First-principles data

Calculations on SnPbSi8Ge8C2 in P1 with GFN1-xTB (tight binding) yield an atomic volume of 21.0 Å³/atom. Calculations on tetragonal intermetallic CaMgLaAg in No. 99 with r2SCAN+SOC yield an atomic volume of 28.7 Å³/atom. Calculations on Au3ZnSn3 in R-3 with GGA-PBEsol yield an atomic volume of 22.3 Å³/atom. Calculations on trigonal strontium tin oxide (Sr6Sn2O) in No. 164 with GGA-PBEsol yield an atomic volume of 30.9 Å³/atom. Calculations on cubic intermetallic Co8Mn3AlGa4 in No. 221 with SevenNet-0 (machine-learned potential) yield an atomic volume of 11.8 Å³/atom. With r²SCAN, we obtain for rhombohedral ordered Mg0.5Cd0.5Se0.5Te0.5 in No. 160 an atomic volume of 30.7 Å³/atom. With MACE-MPA-0+D3(BJ) (machine-learned potential), we obtain for monoclinic ordered BeHg0.5Zn0.5Se2 in No. 8 an atomic volume of 21.1 Å³/atom. With GGA-PBEsol, we obtain for Ba4CuAgO8 in Cmmm an atomic volume of 15.1 Å³/atom. Calculations on OsSbTe in P21/c with GGA-PBEsol yield an atomic volume of 22.1 Å³/atom. Calculations on cubic ordered Hf0.5Zr0.5Ir2 in No. 216 with LDA yield an atomic volume of 16.1 Å³/atom. Calculations on orthorhombic intermetallic Mn6WCr in No. 38 with GGA-PBEsol yield an atomic volume of 11.4 Å³/atom. Calculations on monoclinic Sb4ScBi3Se6Te6 in No. 6 with r2SCAN+D3(BJ) yield an atomic volume of 30.3 Å³/atom. With MACE-MPA-0 (machine-learned potential), we obtain for tetragonal Pd3PtNi4Ge2Ti2 in No. 107 an atomic volume of 14.2 Å³/atom. With PET-OMat-S (machine-learned potential), we obtain for orthorhombic platinum nickel germanide (Pt5NiGe3) in No. 38 an atomic volume of 15.3 Å³/atom. Calculations on hexagonal intermetallic Pd3Au3Ag in No. 176 with PET-OMat-S (machine-learned potential) yield an atomic volume of 16.8 Å³/atom. Calculations on tetragonal Na2LiPSe4 in No. 82 with HSE06 yield an atomic volume of 25.0 Å³/atom. Calculations on monoclinic ordered BaAgCuSe0.5S1.5 in No. 8 with MACE-MPA-0 (machine-learned potential) yield an atomic volume of 23.7 Å³/atom. With GGA-PBEsol, we obtain for monoclinic palladium telluride (PdTe5) in No. 10 an atomic volume of 27.7 Å³/atom. Calculations on monoclinic potassium thallium iodide (KTlI2) in No. 12 with HSE06 yield an atomic volume of 45.5 Å³/atom. With r2SCAN+D3(BJ), we obtain for monoclinic Bi4Te2S in No. 12 an atomic volume of 32.7 Å³/atom. Calculations on Co3Ga4 in R-3m with GGA-PBEsol yield an atomic volume of 12.7 Å³/atom. Experimentally, CdTe (F-43m) has a volume of 34.01 Å³/atom (diffraction). Calculations on wurtzite cadmium(II) telluride with r²SCAN yield an atomic volume of 35.3 Å³/atom. When YbAgGe (P-62m) is measured, the volume is 19.81 Å³/atom (diffraction). Calculations on YbAgGe in P-62m with r²SCAN yield an atomic volume of 20.6 Å³/atom. With HSE06, we obtain for SrSnF6 in Fm-3m an atomic volume of 21.1 Å³/atom. Calculations on monoclinic ordered Na0.5Li0.5O in No. 8 with r²SCAN yield an atomic volume of 10.1 Å³/atom. With r²SCAN, we obtain for tetragonal intermetallic YPtZnAl2 in No. 107 an atomic volume of 18.4 Å³/atom. Calculations on monoclinic cobalt diantimonide with PET-OMat-S (machine-learned potential) yield an atomic volume of 20.4 Å³/atom. Calculations on monoclinic intermetallic Ta5Mo in No. 12 with EAM (force field) yield an atomic volume of 17.6 Å³/atom. Calculations on Mg2PdAl in P63/mmc with r²SCAN yield an atomic volume of 18.0 Å³/atom. Calculations on orthorhombic Hf3Ru2NiGa2Al in No. 38 with r²SCAN yield an atomic volume of 16.1 Å³/atom. Calculations on trigonal SnAgAuInBi in No. 156 with r2SCAN+D3(BJ)-ATM yield an atomic volume of 28.2 Å³/atom. Calculations on cubic intermetallic Ta6PdPt in No. 200 with HSE06 yield an atomic volume of 17.1 Å³/atom.